Calculated properties

Crystal & Symmetry & Case & Functional & Calculated min. direct gap [eV] & observed \\
\hline
cubic NaLaTi$_2$O$_6$ & Fm$\bar{3}$m & under 12 GPa pressure & HSE06 & 3.364 & - \\
alpha-quartz SiO$_2$ & P3$_2$21 & biaxially strained by +1% in the (0001) plane & GGA-PBE & 6.352 & unstrained SiO2 (P42/mnm): optical gap 8.75 eV (single crystal, 290 K, optical absorption threshold) \\
gahnite (ZnAl$_2$O$_4$) & - & - & PBE0@PBE & 6.947 & - \\
rhombohedral InGa$_2$N$_3$ & R3 & biaxially strained by +1.2% in the (0001) plane & rev-vdW-DF2 & 0.569 & - \\
In$_3$Al$_2$GaS$_6$ & - & ultrathin sheet & GGA-PBEsol & 2.146 & - \\
hexagonal In$_2$GaAlS$_6$ & P$\bar{6}$m2 & under 2 GPa pressure & LAK & 1.435 & - \\
3C-SiC & F-43m & +2% biaxial strain in the (111) plane & HSE06@PBE & 5.553 & unstrained SiC (3C, F-43m): smallest direct gap 6.0 eV (298 K) \\
tetragonal AgTlI$_2$ & I4/mcm & biaxially strained by +1% in the (001) plane & AM05 & 1.239 & - \\